First-principles data

CaF6Pd (Fm-3m, no. 225) | GGA-PBEsol | calculated band gap E_g: 2.0 eV
Pb5S2Se2Te (R3m, no. 160) | B3LYP+SOC | calculated band gap E_g: 0.5 eV
Mg4ScSr (F-43m, no. 216), uniaxially strained by +2.4% along [110] | GGA-PBEsol | calculated band gap E_g: 0.0 eV
CsBaGaCl6 (P312) | r2SCAN+SOC | calculated band gap E_g: 4.1 eV
CdMg2Te4Zn (P3m1, no. 156) | GGA-PBEsol | calculated band gap E_g: 1.1 eV
Ag4AsO12PTa2 (P1, no. 1) | HSE12s | calculated band gap E_g: 3.8 eV
GeLi2RaSe4 (I-42m, no. 121), -0.8% (001) biaxial strain | HSE06 | calculated band gap E_g: 2.4 eV
GaHRbSb (P3m1, no. 156) | HSE06 | calculated band gap E_g: 1.4 eV
zincblende MgSe | QSGW | calculated band gap E_g: 5.0 eV; vs measured: band gap 4.05 eV (zinc blende, 300 K)
CuInS4Zn2 (I-42m, no. 121), at the lattice parameters of CuZn2GaS4 | HSE06 | calculated band gap E_g: 2.3 eV
SeV (P63/mmc, no. 194), uniaxially strained by +2% along [0001] | r²SCAN (remark: not the ground state; doubtful: the gap is so narrow that the bands may be crossed or inverted) | calculated band gap E_g: 0.1 eV
B3 OZn, +2.25% [001]/[110] shear strain | WC | calculated band gap E_g: 0.6 eV; vs measured: unstrained OZn (zinc blende, F-43m): band gap 3.27 eV
Ag2LaLi4 (I4/mmm, no. 139), at the lattice parameters of LaPd4Ag2 | HSEsol+SOC | calculated band gap E_g: 0.0 eV
Ag2AsCuTe4 (I-4, no. 82), ε_biax = +2% in the (110) plane, all other strains zero | HISS (remark: doubtful) | calculated band gap E_g: 0.6 eV
CdPb4SSe4 (I-4m2, no. 119), at the lattice parameters of CdHg4SSe4 | r²SCAN (remark: doubtful: the gap is so narrow that the bands may be crossed or inverted) | calculated band gap E_g: 0.0 eV
Ge2BiInSe5 (Cm) | HSE06 | calculated band gap E_g: 0.8 eV
HfInMgPd (F-43m, no. 216) | HSE06 | calculated band gap E_g: 0.0 eV
Cs3FI2 (P-3m1), on the lattice of Cs3FBr2 | TASK | calculated band gap E_g: 6.3 eV
Mg2Rh (I4/mcm, no. 140) | PBEsol+DMFT | calculated band gap E_g: 0.0 eV
BaN2O4SrTa2 (I4mm, no. 107) | HISS | calculated band gap E_g: 3.3 eV; vs measured: BaN2O4SrTa2 (alloy, Pm-3m): band gap 1.95 eV (diffuse reflectance)
HfSSe (P3m1, no. 156) | HSE06+D3(BJ) | calculated band gap E_g: 1.4 eV
Ca2F6Sr (P-31m, no. 162), ε_biax = +1.6% in the (0001) plane, all other strains zero | GGA-PBEsol | calculated band gap E_g: 6.6 eV
Mg2In2O5 (R3m), +1.5% uniaxial strain along [0001] | DD-r2SCANH | calculated band gap E_g: 4.1 eV
Pt2S4SeTaTe (Cm, no. 8) | HSE06+D3(BJ) | calculated band gap E_g: 0.0 eV
CuNi2Zn (C2/m, no. 12) | HSE06 | calculated band gap E_g: 0.0 eV
Cd2Se2Te3Zn3 (R3m, no. 160) | GGA-PBEsol | calculated band gap E_g: 0.2 eV
Au3Pt (C2/m, no. 12), -1.2% (001) biaxial strain | SG4 | calculated band gap E_g: 0.0 eV
Al2S4Sr (I422, no. 97), -0.8% (110) biaxial strain | DSH | calculated band gap E_g: 5.8 eV
Al3PBi2 (P3m1) | r²SCAN | calculated band gap E_g: 0.0 eV
Dy2Ni2Te (P-6m2) | LDA+U+SOC | calculated band gap E_g: 0.0 eV
FePt2Ni (P4/mmm), +1% biaxial strain in the (001) plane | HSE06 | calculated band gap E_g: 0.0 eV
Au2Si3Sr2Zn3 (C2, no. 5) | HSE06 | calculated band gap E_g: 0.0 eV